Task: estimate the PBE result for Bi2FeAlO6 in R3 (+0.75% (0001) biaxial strain).
Answer: lattice constant a 5.581 Å, lattice constant c 13.80 Å, density 7.987 g/cm³, mean distance to the nearest neighbour 2.008 Å, shortest distance from O to its first shell of neighbours 1.901 Å and longest distance from O to its first shell of neighbours 2.022 Å

Task: estimate the PBE result for Sn8S2Se3Te3 in Pmm2 (-2% biaxial strain in the (010) plane).
Answer: lattice constant a 4.260 Å, lattice constant b 8.803 Å, lattice constant c 12.32 Å, density 5.870 g/cm³, mean distance to the nearest neighbour 2.887 Å and shortest distance from Te to its first shell of neighbours 3.007 Å

Task: estimate the PBE+U result for Mg2Gd2AlSi4 in Cmce.
Answer: lattice constant a 5.832 Å, lattice constant b 15.58 Å and lattice constant c 7.793 Å

Q: What does PBE give for C15 ZrMn2 in Fd-3m (FM spin arrangement)?
A: The lattice constant a is 7.019 Å, the density is 7.726 g/cm³ and the mean distance to the nearest neighbour is 2.624 Å.

Q: What does PBE+D3(BJ) give for Ga4SeS3 in P3m1 (-1.6% (0001) biaxial strain)?
A: The lattice constant a is 3.591 Å, the lattice constant c is 15.71 Å, the density is 4.297 g/cm³, the mean distance to the nearest neighbour is 2.372 Å, the shortest distance from Ga to its first shell of neighbours is 2.350 Å and the longest distance from Ga to its first shell of neighbours is 2.455 Å.

Task: estimate the PBEsol result for Pt2Co2GeSi3 in Pm (+1.2% (001) biaxial strain).
Answer: lattice constant a 5.353 Å, lattice constant b 3.488 Å, lattice constant c 5.856 Å, density 10.10 g/cm³, mean distance to the nearest neighbour 2.354 Å and shortest distance from Co to its first shell of neighbours 2.325 Å

Q: What does r2SCAN give for NbMoN2 in P-6m2?
A: The lattice constant a is 2.916 Å, the lattice constant c is 11.30 Å, the density is 8.650 g/cm³, the mean distance to the nearest neighbour is 2.192 Å, the shortest distance from Mo to its first shell of neighbours is 2.176 Å and the longest distance from Mo to its first shell of neighbours is 2.177 Å.

Q: What does PBE give for TmV4Ni5In2 in P4/mbm?
A: The lattice constant a is 8.740 Å and the lattice constant c is 4.648 Å.

Task: estimate the PBEsol result for Y2InGaO6 in P-6m2.
Answer: lattice constant a 3.588 Å, lattice constant c 11.80 Å, density 5.783 g/cm³, mean distance to the nearest neighbour 2.058 Å, shortest distance from In to its first shell of neighbours 2.072 Å and longest distance from In to its first shell of neighbours 2.122 Å

Q: What does r2SCAN give for Hf2SnGeO8 in Cmmm (-1.5% (010) biaxial strain)?
A: The lattice constant a is 6.529 Å, the lattice constant b is 6.729 Å, the lattice constant c is 6.152 Å, the density is 8.310 g/cm³, the mean distance to the nearest neighbour is 1.947 Å and the shortest distance from Hf to its first shell of neighbours is 2.025 Å.

Q: What does r2SCAN give for In3Al3N4As2 in P3m1 (-0.75% (0001) biaxial strain)?
A: The lattice constant a is 3.594 Å, the lattice constant c is 17.82 Å, the density is 5.258 g/cm³, the mean distance to the nearest neighbour is 2.108 Å, the shortest distance from As to its first shell of neighbours is 2.331 Å and the longest distance from As to its first shell of neighbours is 2.634 Å.

Q: What does PBEsol give for LaRu3Si2 in P6/mmm?
A: The lattice constant a is 5.622 Å, the lattice constant c is 3.579 Å, the density is 8.446 g/cm³ and the mean distance to the nearest neighbour is 2.554 Å.
Experiment gives it a = 5.676, c = 3.558 Å (powder XRD at room temperature).

Q: What does PBEsol give for TiSiO4 in P2?
A: The lattice constant a is 5.822 Å, the lattice constant b is 5.333 Å, the lattice constant c is 9.237 Å, the density is 2.431 g/cm³, the mean distance to the nearest neighbour is 1.676 Å and the β of the conventional cell is 90.10 °.

Q: What does PBE give for PdNiB in Pmn2_1?
A: The lattice constant a is 3.066 Å, the lattice constant b is 4.520 Å, the lattice constant c is 4.950 Å, the density is 8.516 g/cm³ and the mean distance to the nearest neighbour is 2.021 Å.

Q: What does PBE give for InAlB2N4 in R3m?
A: The lattice constant a is 2.973 Å, the lattice constant c is 29.66 Å, the density is 4.814 g/cm³ and the mean distance to the nearest neighbour is 1.690 Å.

Q: What does PBEsol give for ZrTiCo2Si4 in Pm (+2% biaxial strain in the (100) plane)?
A: The lattice constant a is 4.928 Å, the lattice constant b is 3.831 Å, the lattice constant c is 5.764 Å, the density is 5.636 g/cm³, the mean distance to the nearest neighbour is 2.425 Å and the shortest distance from Co to its first shell of neighbours is 2.353 Å.

Q: What does PBEsol give for TiCr3Al2C2 in P3m1 (+1% [11-20] uniaxial strain)?
A: The lattice constant a is 2.870 Å, the lattice constant c is 12.79 Å, the density is 5.101 g/cm³, the mean distance to the nearest neighbour is 2.134 Å, the shortest distance from C to its first shell of neighbours is 1.942 Å and the longest distance from C to its first shell of neighbours is 2.064 Å.

Q: What does PBEsol give for CdZn3O4 in Cm (+1.2% (001) biaxial strain)?
A: The lattice constant a is 12.31 Å, the lattice constant b is 3.341 Å, the lattice constant c is 5.707 Å, the density is 5.998 g/cm³, the mean distance to the nearest neighbour is 1.998 Å and the shortest distance from Zn to its first shell of neighbours is 1.954 Å.

Q: What does PBE give for monoclinic tungstia in P2_1/c (-2.4% [100] uniaxial strain)?
A: The lattice constant a is 7.547 Å, the lattice constant b is 7.616 Å, the density is 6.787 g/cm³, the mean distance to the nearest neighbour is 1.813 Å and the shortest distance from O to its first shell of neighbours is 1.778 Å.
Experimentally, WO3 (monoclinic, P21/c) has a = 7.297, b = 7.528, c = 7.68 Å (powder, P21/n setting, XRD Rietveld refinement, on the paper's own axes). Experimentally, unstrained WO3 (P21/c) has a density of 7.16 g/cm³ (specific gravity).

Q: What does PBEsol give for NbWTi2O8 in P2/m (-1% (010) biaxial strain)?
A: The lattice constant a is 4.704 Å, the lattice constant b is 2.916 Å, the lattice constant c is 9.414 Å, the density is 6.440 g/cm³, the mean distance to the nearest neighbour is 1.956 Å and the shortest distance from O to its first shell of neighbours is 1.941 Å.

Task: estimate the PBE result for Mo4Mn9As in P6_3/mmc.
Answer: lattice constant a 7.565 Å and lattice constant c 8.270 Å

Q: What does PBE give for MnRuCo2Pt2Ni2 in P4/mmm?
A: The lattice constant a is 3.780 Å, the lattice constant c is 14.42 Å, the density is 12.60 g/cm³, the mean distance to the nearest neighbour is 2.543 Å, the shortest distance from Ru to its first shell of neighbours is 2.458 Å and the longest distance from Ru to its first shell of neighbours is 2.765 Å.

Task: estimate the PBE result for lithium metatantalate in C2/c.
Answer: lattice constant a 5.611 Å, lattice constant b 8.872 Å, lattice constant c 9.983 Å, density 6.318 g/cm³, mean distance to the nearest neighbour 1.974 Å and β of the conventional cell 93.56 °
Experimentally, LiTaO3 (R3c) has a density of 7.454 g/cm³.

Task: estimate the PBE result for A15 trichromium silicide (at 8 gigapascals).
Answer: lattice constant a 4.473 Å, density 6.832 g/cm³, mean distance to the nearest neighbour 2.302 Å, shortest distance from Si to its first shell of neighbours 2.500 Å, longest distance from Si to its first shell of neighbours 2.500 Å and change in volume -3.008 %
Measurements on Cr3Si (A15, Pm-3n) at ambient pressure find a = 4.555 Å. Measurements on Cr3Si (Pm-3n) at ambient pressure find a density of 6.46 g/cm³ (X-ray density).

Task: estimate the PBEsol result for diruthenium phosphide in Pnma (-0.5% (001) biaxial strain).
Answer: lattice constant a 5.796 Å, lattice constant b 3.817 Å, lattice constant c 6.970 Å, density 10.04 g/cm³, mean distance to the nearest neighbour 2.275 Å and shortest distance from Ru to its first shell of neighbours 2.261 Å
Experimentally, Ru2P (Pnma) has a = 5.902, b = 3.859, c = 6.896 Å (diffraction, on the paper's own axes). Experimentally, unstrained Ru2P (Pnma) has a density of 9.855 g/cm³ (x-ray).

Task: estimate the PBEsol result for alpha-trigermanium tetranitride (-1.5% (11-20) biaxial strain).
Answer: lattice constant a 8.162 Å, lattice constant c 5.862 Å, density 5.309 g/cm³, mean distance to the nearest neighbour 1.824 Å, shortest distance from N to its first shell of neighbours 1.814 Å and longest distance from N to its first shell of neighbours 1.850 Å
When unstrained Ge3N4 (α, P31c) is measured, a = 8.196, c = 5.93 Å and the density is 5.25 g/cm³.

Task: estimate the PBE+D3(BJ) result for Ga4TeSe3 in P3m1 (-2.25% [1-100] uniaxial strain).
Answer: lattice constant a 3.799 Å, lattice constant c 32.31 Å, density 5.216 g/cm³, mean distance to the nearest neighbour 2.482 Å, shortest distance from Ga to its first shell of neighbours 2.442 Å and longest distance from Ga to its first shell of neighbours 2.617 Å

Task: estimate the PBE result for TiPt3Si3Ge in Pm (+2% [010] uniaxial strain).
Answer: lattice constant a 5.552 Å, lattice constant b 3.702 Å, lattice constant c 6.257 Å, density 10.20 g/cm³, mean distance to the nearest neighbour 2.467 Å and shortest distance from Pt to its first shell of neighbours 2.417 Å

Q: What does PBE give for Lu2Fe17C3 in R-3m?
A: The lattice constant a is 8.545 Å and the lattice constant c is 12.50 Å.

Task: estimate the PBEsol result for HfMoO5 in C2 (at 4 gigapascals).
Answer: lattice constant a 12.79 Å, lattice constant b 4.806 Å, lattice constant c 5.504 Å, density 7.168 g/cm³, mean distance to the nearest neighbour 1.871 Å and shortest distance from O to its first shell of neighbours 1.755 Å

Task: estimate the PBEsol result for In4Se3S in Pm-3m (+3% uniaxial strain along [111]).
Answer: lattice constant a 5.775 Å, density 6.287 g/cm³, mean distance to the nearest neighbour 2.887 Å, shortest distance from S to its first shell of neighbours 2.887 Å, longest distance from S to its first shell of neighbours 2.887 Å and mean transverse strain -1.224 %

Q: What does PBEsol give for hexagonal cadmium(II) selenide (+1.6% (11-20) biaxial strain)?
A: The lattice constant a is 4.342 Å, the lattice constant c is 7.143 Å, the density is 5.545 g/cm³, the mean distance to the nearest neighbour is 2.646 Å, the shortest distance from Cd to its first shell of neighbours is 2.646 Å and the longest distance from Cd to its first shell of neighbours is 2.660 Å.
In the lab, unstrained CdSe (P63mc) shows a = 6.05 Å. In the lab, unstrained CdSe (wurtzite, P63mc) shows a density of 5.6738 g/cm³ (298 K, X-ray density).